* GeS2 in R-3m, no spin: HSE06+D3 calculated least direct gap 1.57 eV, density 3.99 g/cm³; vs experiment: GeS2 (orthorhombic, Fdd2): density = 3.01 g/cm³
* ScCu2YTe4 in I-4: HSE06 hybrid DFT calculated least direct gap 2.10 eV, calculated band gap with spin-orbit coupling 1.82 eV
* rosiaite-type strontium metaantimonate: HSE06 hybrid DFT calculated least direct gap 5.02 eV, calculated band gap with spin-orbit coupling 4.80 eV; vs experiment: band gap = 5.0 eV (powder, optical)
* In3CuP2Te2 in P-4m2: HSE06 hybrid DFT calculated least direct gap 0.79 eV, calculated band gap with spin-orbit coupling 0.63 eV, density 5.38 g/cm³, energy above competing phases 14 meV/atom